| formula | symmetry | system | functional | remark | result | measured |
|---|---|---|---|---|---|---|
| LaRu₂GeSi | I4mm, No. 107 | - | r2SCAN meta-GGA | - | mean atomic volume 18.3 Å^3/atom | - |
| PbSi3CGe3 | R3m | - | GGA-PBEsol | - | mean atomic volume 20.5 Å^3/atom | - |
| ordered MgS₀.₂₅Se₀.₇₅ | Pm3̄m, No. 221 | at 9 GPa | GGA-PBEsol | - | mean atomic volume 17.6 Å^3/atom | - |
| Hf₃C₂P | P3̄m1, No. 164 | - | GGA-PBEsol | - | computed energy band gap 0.00 eV | - |
| Ca₆ZrO₈ | Fm3̄m, No. 225 | - | HSE06 hybrid DFT | - | computed energy band gap 5.77 eV | - |
| wolframite-type nickel molybdate | P2/c, No. 13 | biaxial ε_∥ = +1%, (010) plane | HSE12s | not the ground state | largest local spin magnetic moment μ_spin 1.807 Bohr magnetons; energy relative to the unstrained structure 1.937 meV atom⁻¹; mean in-plane stress (negative in compression) 2.913 GPa | unstrained NiMoO4 (C2/m): ordered moment = 1.62 μB (for Ni, 1.5 K, neutron powder diffraction) |
| ZrTi2TaN4 | P2/m | - | SevenNet-0 (machine-learned potential) | - | arithmetic mean of the Voigt and Reuss shear moduli 89.27 GPa; Young's modulus (Voigt–Reuss–Hill average) 241.5 GPa; polycrystalline Poisson's ratio ν (Hill average) 0.353; aggregate compressional wave velocity V_P 6.865 km/s; aggregate shear-wave velocity V_S 3.276 km/s; Θ_D (elastic) 499.7 K | - |
| RuPt | P4/mmm, No. 123 | - | GGA-PBEsol | - | mean atomic volume 14.1 Å^3/atom | - |
| MoNbAl₂ | P4/mmm, No. 123 | - | GGA-PBEsol | - | mean atomic volume 15.7 Å^3/atom | - |
| In₄BAs₂PSb₂ | Cm, No. 8 | biaxial ε_∥ = -1.6%, (001) plane | GGA-PBEsol | - | energy relative to the unstrained structure 4.408 meV atom⁻¹; mean in-plane stress (negative in compression) -1.698 GPa | - |
| TlAlCl₂F₄ | C2/m, No. 12 | - | GGA-PBEsol | - | Θ_D (elastic) 273.3 K | - |
| nickel disulfide (NiS₂) | P3̄m1, No. 164 | - | SG4 | - | DOS near E_F (about ±0.2 eV) 0.430 states/eV per atom; ⟨v_F⟩ 3.986 10⁵ m/s | - |